As measured, Se (P3221) has a smallest direct gap of 1.95 eV (at an unstated temperature). vdW-DF predicts that selenium (Se) (C2/m) has a calculated minimum vertical band gap of 0.885 eV.
TPSSh gives BeAg2TiS4 (I-42m) (-1% uniaxial strain along [100]) a calculated minimum vertical band gap of 1.969 eV, an energy relative to the unstrained structure of 0.228 meV/atom and a tension-positive uniaxial stress of -0.336 GPa.
SCAN+rVV10 predicts that Na2MgHfTe4 (P2/m) has a calculated minimum vertical band gap of 0.544 eV.
GGA-PBEsol predicts that Ca3PBr3 (Pm-3m) has a calculated minimum vertical band gap of 1.502 eV.